Formula & Space group & System & lab value & Theory & Formation enthalpy [eV/atom] \\
\hline
monoclinic PtVO4 & C2/m & - & - & r2SCAN+U & -1.56 \\
orthorhombic Na3VOS3 & Cmc21 & - & - & DFT-HSE06 & -1.47 \\
hexagonal BaGa(BO3)F2 & P63/m & - & - & r2SCAN+rVV10 & -3.10 \\
tetragonal Ag2MgO4 & I41/a & - & - & r2SCAN+rVV10 & -0.92 \\
monoclinic Mg2Ga2(CN2)5 & C2/m & - & - & r2SCANh & -0.32 \\
α-MoO3 & Pnma & - & formation enthalpy -745 kJ/mol (orthorhombic, 298 K) & DFT-r2SCAN & -2.04 \\
triclinic NaBiTi2O2F8 & P1 & - & - & r2SCANh & -3.23 \\
triclinic Ag3CuO6 & P1 & - & - & r2SCAN+U & -0.21 \\
monoclinic La2Sc3O7 & C2/m & - & - & DFT-r2SCAN & -3.67 \\
trigonal Sc3Ti3Fe5Cu3Sn4Sb2 & P3m1 & - & - & DFT-r2SCAN & -0.36 \\
monoclinic magnesium potassium phosphate & P21 & nonmagnetic calculation & - & DFT-r2SCAN & -2.72 \\
hexagonal K2NaTe2I & P63/mmc & - & - & r2SCAN+rVV10 & -1.15 \\
hexagonal Lu2Th3Sn3B & P63/mcm & - & - & DFT-r2SCAN & -0.67 \\
monoclinic Bi2O2(TeO3) & C2/c & - & - & r2SCAN+rVV10 & -1.32 \\
hexagonal Al3NbO6 & P63/mmc & - & - & r2SCAN+rVV10 & -3.12 \\
orthorhombic HgGeS & Cmc21 & - & - & r2SCAN+rVV10 & -0.13 \\
MgRhBi & P21/c & - & - & r2SCAN+rVV10 & -0.31 \\
triclinic Y2Zr3O9 & P-1 & - & - & DFT-r2SCAN & -3.80 \\
L12 LaPb3 & Pm-3m & - & formation enthalpy -229.3 kJ/mol (300 K, direct isoperibol calorimetry) & DFT-r2SCAN & -0.55 \\
PdGeO4 & Cmmm & - & - & DFT-r2SCAN & -1.09 \\
Mg2ZnO3 & P-3m1 & - & - & DFT-HSE06 & -2.34 \\
orthorhombic CsLi11B2P2(PO4)4 & Imm2 & - & - & r2SCAN+rVV10 & -2.26 \\
orthorhombic Sr2Hg & Pnma & - & - & DFT-r2SCAN & -0.40 \\
Zn4As8O7 & P3 & - & - & r2SCAN+rVV10 & -0.95 \\